Computed values

BiSbI2 (C2/m, No. 12) | HSE06 | calculated min. direct gap 1.34 eV
ScSr2HO3 (I4mm, No. 107) | HSE06 | calculated min. direct gap 5.72 eV
Na4AsH (I41/a, No. 88) | HSE06 | calculated min. direct gap 1.79 eV
PbPtI6 (R-3) | HSE06 | calculated min. direct gap 1.25 eV
LiCaMgSiN3 (C2/m) | HSE06 | calculated min. direct gap 4.63 eV
ZnMnCa2Sb2F2 (R3m, No. 160) | HSE06 | calculated min. direct gap 1.21 eV
MgSnO3 (R3c) | HSE06 | calculated min. direct gap 4.26 eV
AlTlNa2S4 (I-4, No. 82) | HSE06 | calculated min. direct gap 3.08 eV | crystallographic density Dx 3.33 g/cm³
BaSn(PO4)2 (C2/m) | HSE06 | calculated min. direct gap 6.16 eV [expt.: optical gap 3.65 eV (UV absorption edge, UV-Vis absorption)]
Pb4AgTe4I (I4/m, No. 87) | HSE06 | calculated min. direct gap 1.57 eV
TlAuSe2O8 (C2/m, No. 12) | r²SCAN | calculated min. direct gap 1.64 eV
MgBAsO4 (Pnma, No. 62) | HSE06 | calculated min. direct gap 5.35 eV | crystallographic density Dx 3.30 g/cm³ | decomposition energy ΔEd (compound minus competing phases) 79 meV/atom
BaMgGeS4 (I-4) | HSE06 | calculated min. direct gap 3.53 eV
Pb2Na3Cl7 (Cm, No. 8) | PBEsol | calculated min. direct gap 3.94 eV
WNbNaO6 (R3, No. 146) | HSE06 | calculated min. direct gap 3.78 eV | calculated energy gap including spin-orbit interaction 3.71 eV
LN (Pnma, No. 62) | HSE06 | calculated min. direct gap 4.07 eV | crystallographic density Dx 4.67 g/cm³ | decomposition energy ΔEd (compound minus competing phases) 40 meV/atom [expt.: LiNbO3 (R3c): smallest direct gap 3.9 eV (single crystal, 298 K, direct transition); LiNbO3 (trigonal, R3c): density 4.64 g/cm³ (X-ray density)]
4H-cadmium(II) iodide | HSE06+D3 | calculated min. direct gap 3.27 eV | crystallographic density Dx 5.93 g/cm³ [expt.: smallest direct gap 3.8 eV (at an unstated temperature, by optical reflectivity, on a single crystal), density 5.67 g/cm³]
ZrSe2S (P21/m, No. 11) | HSE06+D3 | calculated min. direct gap 1.17 eV | crystallographic density Dx 5.30 g/cm³
strontium dibromide (Pnma, No. 62) | HSE06 | calculated min. direct gap 5.62 eV
NiGeS (Pca21, No. 29) | HSE06 | calculated min. direct gap 0.57 eV
Hf2PbRaS6 (R3, No. 146) | HSE06 | calculated min. direct gap 2.08 eV
CdLiBSe3 (Cc, No. 9) | r²SCAN | calculated min. direct gap 2.83 eV
Sc3CoO6 (R3, No. 146) | HSE06 | calculated min. direct gap 4.42 eV
wurtzite lanthanum mononitride (P63mc, No. 186) | r²SCAN | calculated min. direct gap 1.76 eV